Calculated properties

Crystal; Space group; System; lab value; Theory; Remark; Result
TaRu2Ag; Fm-3m; at 15 GPa; -; GGA-PBE; -; theoretical band gap 0.0 eV
C54-TiSi2; -; uniaxially strained by +0.75% along [100]; unstrained TiSi2 (Fddd): volume = 14.14 Å³/atom (diffraction); optB88-vdW; -; volume 15 Å³ per atom
sphalerite (ZnS); -; uniaxially strained by +2% along [111]; unstrained ZnS (sphalerite, F-43m): a = 5.423 Å (contains 0.16 wt% Fe), density = 4 g/cm³ (298 K); GGA-PBEsol; -; "lattice constant a 5.378 Å; density 4.162 g/cm³; mean distance to the nearest neighbour 2.325 Å; shortest distance from Zn to its first shell of neighbours 2.325 Å; longest distance from Zn to its first shell of neighbours 2.340 Å; mean transverse strain -0.472 %"
MoSeTe; P-6m2; +0.5% equibiaxial strain in (0001); -; HSE; -; theoretical smallest direct gap 0.996 eV
Au; Im-3m; -; Au (Fm-3m): volume = 16.96 Å³/atom (diffraction); GGA-PBE; -; volume 18 Å³ per atom
MnPtCo6; P4/mmm; +2.25% shear strain between [001] and [100]; -; GGA-PBEsol; not the ground state; "mean distance to the nearest neighbour 2.461 Å; shortest distance from Mn to its first shell of neighbours 2.443 Å; longest distance from Mn to its first shell of neighbours 2.513 Å"
Nb5MoC3B3; P3m1; at 5 GPa; -; r²SCAN; -; density of states within about 0.4 eV of the Fermi level 0.410 states/eV per atom
YGa3Al4N8; Pm; -; -; PET-MAD-S 1.6 (machine-learned potential); without LO-TO splitting; highest zone-center phonon 816 cm⁻¹
MgScGaO4; R3m; -1.6% equibiaxial strain in (0001); -; GGA-PBEsol; -; "lattice constant a 3.247 Å; lattice constant c 25.44 Å; density 4.354 g/cm³; mean distance to the nearest neighbour 1.959 Å; shortest distance from Ga to its first shell of neighbours 1.875 Å; longest distance from Ga to its first shell of neighbours 1.981 Å"
D022 NbAl3; I4/mmm; +2.25% equibiaxial strain in (001); -; DFT-LDA; -; "density of states within about 0.2 eV of the Fermi level 0.135 states/eV per atom; energy relative to the unstrained cell 15.73 meV/atom; mean in-plane stress, positive in tension 7.120 GPa"
MnSnNP; P3m1; uniaxially strained by +0.5% along [1-100]; -; MACE-MPA-0 (machine-learned potential); -; "energy relative to the unstrained cell 0.060 meV/atom; uniaxial stress, positive in tension 0.227 GPa"
InBN2; P3m1; -; -; PBE0; -; theoretical smallest direct gap 2.170 eV
MgScSe2I; I-4m2; -; -; HSE; -; theoretical band gap 2.7 eV
LaScO3; P2/m; -; -; MACE-MPA-0 (machine-learned potential); -; formation energy -3.5 eV per atom
Cs2PbSnBr6; Fm-3m; -; -; GGA-PBEsol; -; volume 39 Å³ per atom
SiO2; C2; +1% equibiaxial strain in (001); -; Tersoff (force field); -; "energy relative to the unstrained cell 1.118 meV/atom; mean in-plane stress, positive in tension 0.966 GPa"